How well do first-principles methods describe CsYbS2 (R-3m)?

Lattice constant c. Calculations give 24.01 Å with HSE06. In the lab it is 23.914 Å.

Lattice constant a. Calculations give 4.012 Å with HSE06. Measurements give 4.022 Å.